| Crystal | Space group | Case | Theory | Remark | Volume per atom [Å^3/atom] | experiment |
|---|---|---|---|---|---|---|
| InGa$_{3}$PSb$_{3}$ | P3m1 | - | DFT-HSE06 | - | 28 | - |
| SrV2PdSe8 | P-3 | - | r2SCAN+D3(BJ) | - | 24 | - |
| molybdenum mononitride | Pnma | - | rev-vdW-DF2 | - | 10 | MoN (P63mc): volume = 10.01 Å³/atom (diffraction) |
| platinum disulfide | R-3m | -3.6% (0001) biaxial strain | r2SCAN+D3(BJ) | - | 19 | unstrained PtS2 (P-3m1): volume = 18.26 Å³/atom (diffraction) |
| BeCu$_{2}$SnSeS$_{3}$ | P1 | at 5 GPa | DFT-r2SCAN | - | 18 | - |
| Ge$_{3}$Si$_{2}$C | I-4m2 | at 5 GPa | DFT (LDA) | - | 17 | - |
| Rb$_{2}$PdS$_{2}$ | Immm | +1% [100] uniaxial strain | DFT-r2SCAN | - | 27 | - |
| BaRuIrGe$_{2}$ | I-4m2 | - | SevenNet-0 (machine-learned potential) | - | 22 | - |
| titanium nitride | P6$_{3}$/mmc | - | DFT-PBEsol | - | 11 | TiN (Fm-3m): volume = 9.51 Å³/atom (diffraction) |
| HfTiGeSi$_{3}$ | C2 | - | DFT-r2SCAN | - | 15 | - |
| NiY$_{2}$GeO$_{6}$ | R-3 | - | PET-OMat-S (machine-learned potential) | - | 11 | - |
| Ca3Mg | Pm-3m | - | r2SCAN+SOC | - | 37 | - |
| Nb2VCuAu | I4mm | - | DFT-PBEsol | doubtful: it relaxed to a cell whose proportions differ from the given one's by over 8% | 15 | - |
| RbCd$_{2}$BO$_{3}$BrCl | R3 | - | AM05 | - | 27 | - |
| B$_{7}$N$_{2}$P$_{4}$As | R3m | - | DFT-PBEsol | - | 10 | - |
| Ca$_{2}$Mg$_{3}$Pd$_{2}$ | C2/m | +2% (001) biaxial strain | DFT-PBEsol | - | 23 | - |